Computed values

Crystal  Space group  Case  Functional  Remark  Result  lab value
HfVF$_{6}$  Fm$\bar{3}$m  -  r²SCAN  the magnetic order is undecided  maximum atomic magnetic moment μ$_{max}$ 2.25 μB; volume magnetization μ$_{0M}$ 0.26 T  -
chalcopyrite BeGeAs$_{2}$  -  -  r2SCAN+rVV10  -  shear modulus 59 GPa; Young's modulus E 141 GPa  -
Be$_{2}$SeS  P$\bar{4}$m2  ion: S, by: vacancy, directions: 1  r2SCAN (on a learned potential's structures, which DFT didn't relax again where its forces were small, with any size correction from that potential's own relaxations)  -  E$_{m}$(V_S) along the lowest-barrier path 2.37 eV  -
LiCrGe$_{2}$O$_{6}$  C2/c  -  derived from the RPA on the spins' coupling (on r2SCAN+U's orbitals)  too small to rank the orders  energy gain of the best antiparallel spin arrangement over parallel alignment in the random phase approximation 0.0 meV per magnetic atom  -
orthorhombic tin tungstate  -  -  GW (G0W0 from HSE06)  -  theoretical VBM–CBM gap 2.77 eV  band gap = 1.7 eV (α, orthorhombic)
Hf2Zr3In3  Immm  (114) surface  r²SCAN  -  E$_{surf}$ 1.52 J m⁻²  -
CdSeO4  F-43m  -  the RPA on the bulk modulus (on r2SCAN's orbitals)  -  B$_{RPA}$ 56.2 GPa  -
Hf4NiGa  P4/mcc  -  r²SCAN  -  ρ 12.45 g/cc; E$_{compound}$ − E$_{competing}$ phases 26 meV per atom; cohesive energy (E$_{coh}$) 5.87 eV/atom; electronic density of states at the Fermi level N(E$_{F}$) 0.92 per eV per atom  -
Ba$_{4}$SnS$_{5}$  I4  -  r2SCAN+rVV10  -  bulk elastic modulus 44 GPa  -
Ca$_{2}$Ta$_{2}$O$_{7}$ (calcium pyrotantalate)  Fd$\bar{3}$m  -  HSE  -  theoretical smallest valence-to-conduction band separation at the same k-point 3.79 eV  -
Rb$_{3}$AsS$_{3}$  P2$_{1}$3  -  r2SCANh  -  volume per atom 33.5 Å3/atom  -
orthorhombic perovskite thulium orthoferrite  -  -  r2SCAN+U  -  ρ 8.27 g/cc; E$_{compound}$ − E$_{competing}$ phases -24 meV per atom  density = 8.15 g/cm³ (orthorhombic perovskite)
InSb$_{2}$Se$_{3}$  P$\bar{3}$m1  -  vdW-DF-cx  -  theoretical VBM–CBM gap 0.00 eV  -
perovskite RbUO$_{3}$(210)  -  -  r²SCAN  -  E$_{surf}$ 1.06 J m⁻²  -
Zn$_{2}$Mn$_{3}$O$_{8}$  P6$_{3}$mc  -  r2SCAN+U  -  ΔH$_{f}$ -1.83 eV/atom  -
CeCo9Ge4  I4/mcm  -  r²SCAN  the magnetic order is undecided  net magnetization 0.99 Bohr magnetons per atom  -
CdBeGe2N4  I-4  -  r²SCAN  -  bulk elastic modulus 179 GPa  -
orthorhombic yttrium orthoferrite  -  -  r2SCAN+U  -  maximum atomic magnetic moment μ$_{max}$ 3.94 μB; volume magnetization μ$_{0M}$ 0.00 T; FM stabilisation energy against the most favourable competing order -206 meV per magnetic atom  saturation magnetisation = 0.0105 T (orthoferrite, single crystal)
Sr$_{3}$As$_{14}$  P2$_{1}$/c  -  r²SCAN  -  shear modulus 12 GPa; Young's modulus E 30 GPa  -
AgAlGeSe$_{4}$  I$\bar{4}$  -  r²SCAN  -  volume per atom 25.4 Å3/atom  -
O3-NaVO$_{2}$  -  -  r²SCAN  -  ΔH$_{f}$ -2.43 eV/atom  -
VP$_{2}$ (vanadium diphosphide)  C2/m  -  r²SCAN  -  bulk elastic modulus 160 GPa  -
Fe$_{5}$Co$_{3}$  Im$\bar{3}$m  -  GGA-PBEsol  -  ΔH$_{f}$ -0.01 eV/atom  -
Ti$_{3}$CN$_{2}$  Immm  -  derived from a Pourbaix diagram (r2SCAN, with tabulated energies of ions and oxides)  -  maximum aqueous decomposition free energy per nitrogen atom between −0.5 and 0 V at pH 1 4.029 eV  -